LDA predicts that Mo1 Te4 W1 (P-6m2) ((0001) in-plane biaxial strain of -1.6%) has a mean atomic volume of 23 Å^3/atom.
PW91 gives Ca2 Cd1 Se4 Zn1 (P4/mmm) (remark: doubtful) a density of electronic states g(E) within roughly 0.2 eV on either side of the Fermi level of 0.121 states/eV per atom.
PBE predicts that Al1 N6 Sc5 (C2/m) has a calculated band gap of 0.2 eV.
revPBE gives NbCo2 (Fd-3m) (+0.5% biaxial strain in the (111) plane) a calculated band gap of 0.0 eV. Experiment gives unstrained NbCo2 (MgCu2 type, Fd-3m) a band gap of 0 eV (a metal, no gap).
revPBE predicts that C15 HfZn2 (Fd-3m) has a density of electronic states g(E) within roughly 0.2 eV on either side of the Fermi level of 1.114 states/eV per atom.
PBE+D3(BJ) gives Zr2TiSnTe8 (P2/m) (+2% uniaxial strain along [100]) a lattice constant a of 6.526 angstrom, a unit-cell edge length b of 7.894 angstrom, a lattice parameter c of 6.771 angstrom, a density ρ of 6.522 g/cm^3, an average nearest-neighbor distance of 2.821 angstrom and a shortest center-to-vertex distance in the Te coordination polyhedron of 2.746 angstrom.
PET-OMAD-S (machine-learned potential) gives Hf5Pt3Si8 (Pm) an E$_{form}$ of -0.7 eV/atom.
PBE gives In2NAs (R3m) a density of electronic states g(E) within roughly 0.2 eV on either side of the Fermi level of 0.203 states/eV per atom and a mean Fermi speed of 3.433 10⁵ m/s.
PBEsol gives Ca5 Si3 (I4/mcm) an E$_{form}$ of -0.5 eV/atom. In experiments on it, the formation enthalpy is -442.4 kJ/mol (powder, 298 K, Knudsen effusion mass spectrometry and microbalance).
PBEsol predicts that Ge1 Hf2 O8 Sn1 (Cmmm) ((001) in-plane biaxial strain of +0.5%) has a maximum first-shell Sn–neighbour separation r$_{max}$ of 2.098 angstrom and a perpendicular strain ε$_{⊥}$ along the (001) normal of -0.311 %.
PET-OMat-S (machine-learned potential) predicts that B1 N5 Sc2 Y2 (R3m) has an E$_{form}$ of -1.1 eV/atom.
PBEsol gives Cr1 Nb1 S4 (Cmmm) (ferromagnetic configuration) a density of electronic states g(E) within roughly 0.4 eV on either side of the Fermi level of 0.525 states/eV per atom, a spin polarization ratio near the Fermi energy of 26.80 % and a maximum site-projected spin moment of 2.119 Bohr magnetons.
PBE gives 4H-silicon carbide (P6$_{3}$mc) (biaxially strained by +1.6% in the (11-20) plane, cell otherwise fixed) a hole eff. mass (directional harmonic avg.) of 0.704 mₑ. When unstrained SiC (4H, P63mc) is measured, the hole mass is 1 m_e (density-of-states).
HSE06@PBE predicts that GeSi3O8 (Fmm2) (at 12 GPa) has a calculated band gap of 6.9 eV.
r2SCAN+D4 gives As1 B1 Ga1 N1 (P-6m2) (uniaxial strain ε = +2% along [11-20]) a calculated smallest direct gap of 1.002 eV.
PBEsol predicts that Al3 As2 P1 (Imm2) (uniaxial strain ε = -1% along [010]) has a lowest zone-center optical phonon frequency (negative if imaginary) of 91.10 cm⁻¹, a direction-averaged optical dielectric constant of 9.109 and a directionally averaged long-wavelength refractive index of 3.018.
RPBE gives Br4 F2 Mg3 (I4/mmm) ((001) in-plane biaxial strain of +2.4%) a hole eff. mass (directional harmonic avg.) of 1.637 mₑ, an elastic strain energy of 4.104 meV atom⁻¹ and a mean biaxial stress (tension positive) of 1.012 GPa.
LDA gives Hf2ZrTiO8 (P2) (remark: doubtful) a hole eff. mass (directional harmonic avg.) of 2.856 mₑ.
r²SCAN gives SnZnO2 (Cm) (at 12 GPa) (remark: doubtful: this method may have relaxed the cell to another structure than the given one) an enthalpy with the R-3m phase taken as zero of -239.6 meV atom⁻¹.
r²SCAN gives Li2S3 (Cmc21) a hole eff. mass (directional harmonic avg.) of 1.345 mₑ.
PBE gives PbHgSSe (R3m) an effective mass of electrons of 0.21 mₑ.
rVV10 gives rock-salt indium monotelluride a mean atomic volume of 32 Å^3/atom. Experimentally, it has a volume of 29.22 Å³/atom (diffraction).
r²SCAN predicts that α-titanium has a second-order elastic constant C$_{13}$ of 78.46 GPa, a second-order elastic constant C$_{33}$ of 202.0 GPa, a second-order elastic constant C$_{44}$ of 52.18 GPa, a Poisson's ratio (Hill) of 0.297, an aggregate compressional wave velocity V$_{P}$ of 6.503 km/s and a v$_{t}$ (polycrystal) of 3.493 km/s. When it is measured, the C13 is 69 GPa (α, hexagonal close-packed, single crystal, 298 K, adiabatic), the C33 is 180.7 GPa (single crystal, 300 K), the C44 is 46.7 GPa (hcp), the Poisson's ratio is 0.34 (hcp), the longitudinal speed of sound is 5.99 km/s (298 K) and the transverse speed of sound is 3125 m/s (298 K).
HSE06 predicts that Cu2GaAlO4 (P-3m1) (on the lattice of Cu2InAlO4) has a calculated band gap of 2.2 eV. Experimentally, unstrained CuAl0.5Ga0.5O2 (alloy, R-3m) has a band gap of 2.84 eV (optical absorption).